Computed values

At the LDA level, MnFe2Al [P4/mmm] shows a net spin moment of 1.32 μ_B/atom. Experimentally, MnFe2Al (Fm-3m) has a saturation moment per atom of 0.295 μB (spontaneous magnetisation).
According to MACE-MPA-0 (machine-learned potential), Ir5Pd [P4/mmm] has a softest optical mode frequency at q = 0 (negative if unstable) of 70.34 cm⁻¹.